Calculated properties

compound; symmetry; system; functional; result; experiment
rutile-type tungsten dioxide; -; (100) surface, 15.0 Å film; GGA-PBE; workfunction 5.89 eV; WO2 (P21/c): work function 4.95 eV
PdSeS; P21/c; neutral Pd vacancy (site 1 of 2), 24-atom cell; rev-vdW-DF2; "average outward relaxation of the first-neighbor shell around the defect 0.049 Å; maximum change in position of a host atom 0.190 Å"; -
Sb2Te3; Pnma; -; PBE+D3(BJ); mean atomic volume 31.7 A^3/atom; Sb2Te3 (R-3m): volume 31.24 Å³/atom (diffraction)
dimolybdenum nitride; R-3m; -; GGA-PBE; "DOS near E_F (about ±0.2 eV) 0.586 states/eV per atom; Fermi-surface average of v_F 3.975 10⁵ m/s"; -